Formula, Symmetry, Case, Functional, Result, measured
IrAsTe(1 0 0) surface, P2₁3, -, r2SCAN+rVV10, surface energy 1.41 J/m2, -
NaSbSe₂, P3₁12, -, r2SCAN+rVV10, formation enthalpy -0.73 eV atom⁻¹, -
NiAlBO₄(0 1 1) surface, Pnma, -, r2SCAN+U, surface energy 1.58 J/m2, -
NaAgSe₂(1 1 1) surface, C2/m, -, r2SCAN+rVV10, surface energy 0.39 J/m2, -
arsenopyrite-type FeAsSe(0 0 1) surface, -, no spin, DFT-r2SCAN, surface energy 1.01 J/m2, -
ScAl₂N₃, Cmc2₁, -, DD-RSH-CAM, calculated E_gap 5.02 eV, -
MgBeSi2As4, I-42m, "temperature: 300, mass of: Be, mass: 28.0", "Boltzmann equation in PET-MAD, on a structure that the potential relaxed and DFT didn't, with Be's mass set to 28", "direction-averaged lattice thermal conductivity κ_lat at 300 K from the phonon BTE with a machine learning potential and one element's atomic mass altered 38.79 W/(m·K); lattice thermal conductivity along the most conductive direction at 300 K from the Boltzmann transport equation (machine-learned potential, atomic mass of one element changed) 41.06 W/(m·K); lattice thermal conductivity along the least conductive direction at 300 K (BTE, machine-learned potential, atomic mass of one element changed) 34.26 W/(m·K); κ_lat anisotropy (max/min) at 300 K from the phonon BTE using an ML potential, with mass substitution on one element 1.20; average κL at 300 K without isotope scattering (MLIP, BTE, one element's mass altered) 39.23 W/(m·K); mean frequency-normalised phonon broadening at 300 K from Boltzmann transport using an ML force field with one element's atomic mass artificially changed 0.45 %", -
Pt₂TiO₆, P4₂/mnm, temperature: 300, DFT-HSE06, "BTE-calculated κ_latt in the direction of easiest heat flow at 300 K (DFT-HSE06) 40.56 W/(m·K); mean phonon thermal conductivity κph at 300 K for isotopically pure material (Boltzmann transport, HSE06) 34.28 W/(m·K); HSE06-BTE ratio of four-phonon to total scattering for heat-conducting modes at T = 300 K 2.6 %; mean free path above which phonons carry half of the heat at 300 K (Boltzmann transport, HSE06) 105.3 nm; aa component of the lattice thermal conductivity tensor at 300 K (phonon Boltzmann equation, DFT-HSE06) 30.49 W/(m·K); lattice thermal conductivity κb at 300 K from HSE06 BTE calculations 30.49 W/(m·K)", -
PtTe, P63/mmc, -, DFT-PBEsol, total magnetic moment per atom 0.00 Bohr magnetons per atom, -
CaGa₂O₄, Pna2₁, -, DFT-r2SCAN, formation enthalpy -2.45 eV atom⁻¹, -
VRuIr₆, Fm3̄m, -, DFT-r2SCAN, bulk modulus 353 GPa, -
TaNbN₃, R3̄, -, DFT-r2SCAN, shear modulus G 94 GPa; Young modulus 256 GPa, -
Zn₁₅In₂P₁₂, C2/c, temperature: 300, DFT-r2SCAN, "κL along the highest-κ direction at 300 K (r2SCAN, BTE) 0.76 W/(m·K); average lattice thermal conductivity κL at 300 K without isotope scattering (Boltzmann transport equation, r2SCAN) 0.67 W/(m·K); four-phonon contribution to the total scattering rate of heat-carrying phonons at 300 K (BTE, r2SCAN) 31.1 %; thermal-conductivity-weighted median phonon mean free path at 300 K from r2SCAN BTE calculations 1.1 nm; lattice thermal conductivity along the a axis at 300 K from the Boltzmann transport equation with r2SCAN 0.75 W/(m·K); b-axis lattice thermal conductivity at 300 K from the Boltzmann transport equation with r2SCAN 0.76 W/(m·K)", -
Ca₂Cu₃Zn₈Al₆(1 0 0) surface, P1̄, -, DFT-r2SCAN, work function 3.97 eV, -
C15 MgZn₂, -, spin-orbit: if heavy, DFT-r2SCAN, "electrical resistivity of a square nanowire 8 nm wide at 300 K (r2SCAN, with any SOC correction) 27.3 μΩ cm", -
BaIr₂P₂, P3₂21, -, DFT-r2SCAN, average volume per atom 19.6 Å³ per atom, BaIr2P2 (I4/mmm): volume 19.58 Å³/atom (diffraction)